Task: estimate the DFT-PBEsol result for beryllium molybdate [F4̄3m].
Answer: shear modulus (VRH average) 27.20 GPa, Hill Young's modulus EH 73.70 GPa, νH 0.355, speed of sound (longitudinal, polycrystalline) 7.144 km s⁻¹ and speed of sound (shear waves, polycrystal) 3.387 km s⁻¹

Task: estimate the DFT-PBEsol result for InAlN2 [P3m1].
Answer: lattice constant a 3.315 Å, unit cell dimension c 10.85 Å, D_calc 5.460 g/cm^3 and mean nearest-neighbour distance 1.972 Å

Q: What does DFT-PBEsol give for Ga₃BAs₄ [P4̄3m]?
A: The shear modulus (VRH average) is 52.49 GPa, the Hill Young's modulus EH is 129.6 GPa, the highest Γ-point phonon frequency of the simulation cell is 525.5 cm-1, the enthalpy of mixing ΔH_mix from the F4̄3m end members GaAs and BAs is 108.7 meV atom⁻¹, the νH is 0.235 and the empirically estimated Vickers hardness is 7.925 GPa.

Q: What does PBE+SOC give for halite (common salt)?
A: The hole conductivity effective mass (directional harmonic mean) is 1.295 m_e.

Q: What does DFT-PBEsol give for TiTaAl₂ [I4/mmm]?
A: The c13 is 106.3 GPa, the c33 is 210.8 GPa, the c44 is 127.1 GPa, the direction-averaged Drude plasma frequency is 4.987 eV, the bare in-plane plasma frequency ωp,ab is 4.906 eV and the Drude plasma energy ħω_p along the c axis is 5.145 eV.

In experiments on Ca2AsI (R-3m), a = 4.397 Å.
Task: estimate the DFT-PBEsol result for Ca₂AsI [R3̄m].
Answer: lattice constant a 4.334 Å, unit cell dimension c 22.05 Å, D_calc 3.916 g/cm^3, mean nearest-neighbour distance 3.004 Å and average distance between As and its 6 nearest neighbours 2.887 Å

Task: estimate the revTPSS result for InAl₂P₂As [I4̄m2] (+3% (001) biaxial strain, out-of-plane dimension fixed).
Answer: theoretical smallest valence-to-conduction band gap at the same k-point 1.597 eV

Experimentally, GeO2 (P42/mnm) has a volume of 9.23 Å³/atom (diffraction).
Task: estimate the rigid-ion Morse (force field) result for argutite (germanium(IV) oxide).
Answer: cell volume per atom 9.4 Å³/atom